HfCoGe in Pnma, +2.4% biaxial strain in the (001) plane
functional: r²SCAN
average in-plane stress (tensile positive): 5.923 GPa

ordered Sc2S0.5Te2.5 in No. 12
functional: r²SCAN
cell volume per atom: 28.2 Å³ per atom

AlAu3O6 in C2/m, +1% uniaxial strain along [010]
functional: r²SCAN
elastic strain energy: 0.849 meV atom⁻¹
uniaxial stress (tension positive): 2.314 GPa

Hf5TaVC3 in No. 156, at p = 4.5 GPa
functional: r²SCAN
cell volume per atom: 15.6 Å³ per atom

ordered Si0.5Ge0.5 in No. 187, (10-10) in-plane biaxial strain of +0.75%
functional: PET-MAD-S 1.6 (machine-learned potential)
cell volume per atom: 21.6 Å³ per atom

AgAlSe2 (silver aluminium diselenide) in No. 33, with the lattice vectors of AgAlS2
functional: DD-RSH-CAM
remark: doubtful: a control may not isolate what it is meant to, or may not be quite as described
calculated electronic band gap: 3.44 eV
experimental value: unstrained AgAlSe2 (I-42d): band gap 2.55 eV

Zr2TiS6 in No. 163
functional: PBE0-1/3
calculated electronic band gap: 2.54 eV

MgCu2SiS4 in I-42m
functional: LDA
formation energy per atom: -0.89 eV per atom

BeCaO2 in I-42d, +1.5% biaxial strain in the (001) plane
functional: r²SCAN
cell volume per atom: 10.3 Å³ per atom

In4Se5S3 in Cm, Cm order with 44% unlike pairs
functional: r²SCAN+D3(BJ)
cell volume per atom: 24.8 Å³ per atom

ScPt5Sb in No. 123, at p = 4.5 GPa
functional: PBEsol
density of states N(E) averaged over approximately E_F ± 0.2 eV: 0.151 states/eV per atom

SnReSSe3 in No. 6
functional: rVV10
cell volume per atom: 23.9 Å³ per atom